Compound, Space group, Case, Theory, Volume [Å³/atom], experimental value
monoclinic FeCo3Pt, No. 11, (001) in-plane biaxial strain of -0.75%, EAM (force field), 11.7, -
tetragonal Ti2W2AgCu5, No. 99, -, PET-OMat-S (machine-learned potential), 14.4, -
tetragonal W6PtNi, No. 123, -, GGA-PBEsol, 14.9, -
NaCl-type cadmium monosulfide, -, pressure: 5 GPa, WC, 18.7, CdS (F-43m) at ambient pressure: volume 24.81 Å³/atom (diffraction)
SnTeS4, P-1, P-1 order with 58% unlike pairs, r2SCAN+D3(BJ), 23.9, -
tetragonal Rb2TeO2F4, No. 87, uniaxially strained by -2.25% along [100], SevenNet-0 (machine-learned potential), 20.7, -
orthorhombic C2H6Cl5SeTa, No. 36, pressure: 0.5 GPa, HSE06+D3, 17.1, -
high-temperature hexagonal barium aluminum oxide, -, (0001) in-plane biaxial strain of +2.4%, HSE, 15.5, unstrained BaAl2O4 (P6322): volume 14.82 Å³/atom (diffraction)